Ba2GaSbO6 in Fm-3m by DFT (PBEsol) => CBM effective mass 0.13 m₀
monoclinic In4As2NP in No. 8, +3% uniaxial strain along [001] by MACE-MPA-0 (machine-learned potential) => wavenumber of the lowest-lying optical phonon at the Brillouin zone centre (negative if imaginary) 47.70 1/cm
monoclinic Sr2SeS2 in No. 12, on the lattice of Ba2SeS2 by rMGGAC => calculated minimum direct band gap 2.054 eV
monoclinic In2Ga2S3Se in No. 8 by HSE06+D3(BJ) => calculated minimum direct band gap 1.825 eV, harmonic mean of the directional hole effective masses 0.353 m₀, G_H 21.32 GPa, isotropic Young's modulus in the Voigt–Reuss–Hill (VRH) scheme 53.57 GPa, VRH Poisson's ratio 0.256
orthorhombic cadmium zinc selenide (CdZn3Se4) in No. 25 by sX-LDA => calculated electronic band gap 1.9 eV; vs observed: CdZn3Se4 (alloy, F-43m): band gap 2.46 eV (film, 15 K, photoluminescence)
Zn2CdSe3 in Cmc21 by PET-OMat-S (machine-learned potential) => enthalpy of mixing ΔH_mix from the P63mc end members CdSe and ZnSe 3.645 meV per atom
Mg2CdZnTe4 in R3m by PET-OMAD-S (machine-learned potential) (remark: without LO-TO splitting) => highest-frequency Γ mode without LO–TO splitting 248 1/cm
Al3NAs2 in I-4m2, +1.5% uniaxial strain along [110] by M06-SX => calculated minimum direct band gap 1.246 eV
Sn2Ge7Si in Cm by BEEF-vdW => volume per atom 26 Å^3/atom
tetragonal strontium lanthanum aluminum nitride (SrLa2AlN) in No. 123 by OFR2 => density of electronic states g(E) within roughly 0.2 eV on either side of the Fermi level 0.621 states/eV per atom
trigonal PNO in No. 145 by HSE06+BSE => E_b^exc of the direct-exciton ground state 1.453 eV, energy of the first bright exciton 6.010 eV, refractive index n at 589 nm with electron-hole interaction 1.862
TaTe4 in P4/mcc, -0.8% uniaxial strain along [001] by optB88-vdW => wavenumber of the lowest-lying optical phonon at the Brillouin zone centre (negative if imaginary) 54.45 1/cm
tetragonal magnesium tin germanide (Mg4SnGe) in No. 123 by PET-OMAD-S (machine-learned potential) => polycrystalline transverse sound velocity 2.882 km s⁻¹, elastic-constant Debye temperature T_D 332.3 K
monoclinic intermetallic Ba2InGa3 in No. 8 by DFT (PBEsol) => lattice constant a 11.30 angstrom, b 4.937 angstrom, cell length c 7.837 angstrom, mass per unit volume 6.276 g/cm3, mean NN distance 2.950 angstrom, angle β between the conventional lattice vectors a and c 133.6 degrees
La2Ti2O7 in C2/m by MACE-MPA-0+D3(BJ) (machine-learned potential) => wavenumber of the lowest-lying optical phonon at the Brillouin zone centre (negative if imaginary) 70.10 1/cm
rhombohedral intermetallic Ba2CoAl in No. 160 by hybrid DFT (HSE06) => wavenumber of the lowest-lying optical phonon at the Brillouin zone centre (negative if imaginary) 30.23 1/cm
monoclinic Ag4SiGeTe6 in No. 8 by SevenNet-l3i5 (machine-learned potential) => polycrystalline transverse sound velocity 1.308 km s⁻¹, elastic-constant Debye temperature T_D 138.8 K
orthorhombic CaHN in No. 62 by AM05 => calculated electronic band gap 2.1 eV
tetragonal Cd4SSe2Te in No. 121, on the lattice of Hg4SSe2Te by HISS => calculated minimum direct band gap 1.830 eV
Pb3MgSnTe5 in R3m by DFT (r2SCAN) => volume per atom 33 Å^3/atom
tetragonal rutile SnO2, -1% biaxial strain in the (100) plane by DFT (PBEsol) => volume per atom 12 Å^3/atom; vs observed: unstrained SnO2 (P42/mnm): volume 11.92 Å³/atom (diffraction)
triclinic Ag2Zn2In2Se3S3 in No. 1 by DFT (r2SCAN) => mass per unit volume 5.157 g/cm3, mean NN distance 2.426 angstrom, lattice constant a 7.089 angstrom, b 7.135 angstrom, cell length c 7.140 angstrom, average distance from S to its 4 nearest neighbors 2.445 angstrom
Pt3Cu in P4/mmm by DFT (r2SCAN) => ρ(300 K) 12 μΩ·cm
Zr2InN MAX phase by DFT (PBEsol) => volume per atom 17 Å^3/atom